Simulation summary

With HSE06, we obtain for Mg3Se2Te(010) (space group Cc) (13.0 Å film) an ionization energy of 6.62 eV. With PET-MAD-S 1.6+D3(BJ) (machine-learned potential), we obtain for CuAg3Cd2Ge2Se4Te4 (space group P1) a transverse sound velocity vt of the polycrystalline aggregate of 1.549 km s⁻¹ and a Debye temperature from elastic constants of 171.6 K. With HSE06, we obtain for SnCd2Ag2Au4 (space group C2/m) an atomic volume of 19.4 A^3/atom. Calculations on a substitutional tin impurity at the magnesium site (site 2 of 3) in InMg7 (space group P-6m2) (4.76% Sn) with mBEEF yield a density of states N(E) averaged over approximately EF ± 0.4 eV of 0.398 states/eV per atom. With HSEsol, we obtain for the (010) surface of TiAlV2C4 (space group C2/m) (5.9 Å film) a calculated energy band gap of 0.00 eV. Calculations on CoMn3(110) (space group Fm-3m) (7.9 Å film) with HSE06 (remark: doubtful: it includes the strain energy of another functional's geometry) yield a surface energy per unit area of 1.33 J m-2. With HISS, we obtain for a neutral Se-on-Sn antisite (site 2 of 2) in Ta2Sn3Se10 (space group P-1) (30-atom cell) a density of states N(E) averaged over approximately EF ± 0.4 eV of 0.160 states/eV per atom. With r²SCAN, we obtain for a substitutional rubidium impurity at the barium site in BiAg2BaAs (space group P4/nmm) (1 in 8) (remark: doubtful) a substitutional energy of 1.78 eV. Calculations on Zn5AlSeTe5 (space group Aem2) (middle pair) with AM05 yield a calculated largest spacing between adjacent energy levels near the Fermi level of 0.781 eV and a calculated energy gap between occupied and unoccupied states of 0.000 eV. Calculations on SbTeSe (space group C2/m) with SG4 yield a calculated energy gap between occupied and unoccupied states of 0.050 eV. With GW (G₀W₀@r²SCAN), we obtain for a substitutional potassium impurity at the calcium site in Bi6Ca4O13 (space group Pm) (1 in 8) (remark: doubtful) a calculated largest spacing between adjacent energy levels near the Fermi level of 1.618 eV. When undoped Bi6Ca4O13 (Amm2) is measured, the band gap is 2.82 eV (powder, diffuse reflectance). With LDA+U, we obtain for neutral interstitial fluorine in NiCuSrF6 (space group C2) (27-atom cell) a total magnetic moment per cell of 10 Bohr magnetons and a largest atomic spin magnetic moment of 1.917 Bohr magnetons. With PBEsol, we obtain for MnZr5Sb2 (space group I4/mcm) a lattice constant a of 11.00 Å, a lattice parameter c of 5.442 Å, a ρ_calc of 7.609 g cm⁻³, an average nearest-neighbor distance ⟨dNN⟩ of 2.771 Å and a separation of the closest pair of atoms of 2.721 Å. Calculations on the (010) surface of LaIrIn2 (space group Cmcm) (5.1 Å film) with PET-OMat-S (machine-learned potential) yield a surface energy per unit area of 0.74 J m-2. With HSE06, we obtain for a substitutional arsenic impurity at the nitrogen site (site 2 of 2) in wurtzite-derived beryllium silicon nitride (1 in 32) a substitutional energy of 6.61 eV. Calculations on a nanosheet of ordered In0.75Ga0.25Se0.75S0.25 with PBEsol yield an ionization energy of 6.05 eV. Calculations on a substitutional silver impurity at the zinc site in Zn4Cu4Au (space group I4/mmm) (1 in 12) with r²SCAN (remark: doubtful) yield a substitutional energy of 0.42 eV. Calculations on neutral antisite vanadium on the molybdenum sublattice in MoV5 (space group P-3m1) (36-atom cell, V-rich) with PBEsol yield an energy of formation of -0.02 eV. Calculations on TiAg2Te3 (space group Cmc2_1) with HSE06 yield a calculated energy band gap of 0.90 eV. With r²SCAN+SOC, we obtain for neutral antisite silver on the bismuth sublattice in Sr2Ag2PBi (space group P3m1) (24-atom cell) a density of states N(E) averaged over approximately EF ± 0.4 eV of 0.245 states/eV per atom. Calculations on AuKTe2 (space group P4/mbm) with PBEsol (remark: without LO-TO splitting) yield a highest phonon wavenumber at q = 0 (without LO–TO splitting) of 182 cm^-1. Calculations on HgPb2S3(001) (space group C2/m) (12.0 Å film) with HSE06 yield an ionization energy of 4.86 eV. Calculations on Ni2Cr(001) (space group I4/mmm) (21.3 Å film) with HISS yield a density of states N(E) averaged over approximately EF ± 0.2 eV of 0.623 states/eV per atom. Calculations on a neutral tungsten-site vacancy (10-fold site) in W2NbS3Te3 (space group Cm) (27-atom cell, from the pure elements) with r²SCAN (remark: doubtful: it includes the strain energy of another functional's geometry) yield an energy of formation of 3.33 eV. With vdW-DF-cx, we obtain for a neutral Y-on-Sc antisite in Y2Sc2Ge2N (space group I4/mmm) (35-atom cell) a density of states N(E) averaged over approximately EF ± 0.4 eV of 0.622 states/eV per atom. Calculations on Fe2CsSbP (space group Cmcm) with PBEsol yield a calculated energy band gap of 0.00 eV. Calculations on Bi2Pd5 (space group P-1) with r²SCAN+D3(BJ)-ATM yield a density of states N(E) averaged over approximately EF ± 0.4 eV of 0.464 states/eV per atom. Calculations on GaBaLiP2(001) (space group C2/m) (8.3 Å film) with GAM yield an electron affinity (EA) of 2.22 eV. Calculations on SrLi4As2(11-20) (space group R-3m) (6.6 Å film) with HSE06 yield an average nearest-neighbor distance ⟨dNN⟩ of 2.570 Å, a slab thickness between the outermost nuclei of 4.429 Å and a separation of the closest pair of atoms of 2.398 Å. Calculations on neutral antisite aluminum on the zirconium sublattice (14-fold site) in AlZr3C (space group Cmcm) (30-atom cell) with r²SCAN yield a maximum atomic displacement in the host lattice of 0.168 Å. With r²SCAN, we obtain for the (100) surface of Zr2MoGe2 (space group P4/mbm) (10.2 Å film) a density of states N(E) averaged over approximately EF ± 0.2 eV of 0.796 states/eV per atom. With mBEEF, we obtain for neutral carbon at an interstitial site in Al3Co2Si (space group Fd-3m) (24-atom cell, from the pure elements) (remark: doubtful: it includes the strain energy of another functional's geometry) an energy of formation of 2.35 eV.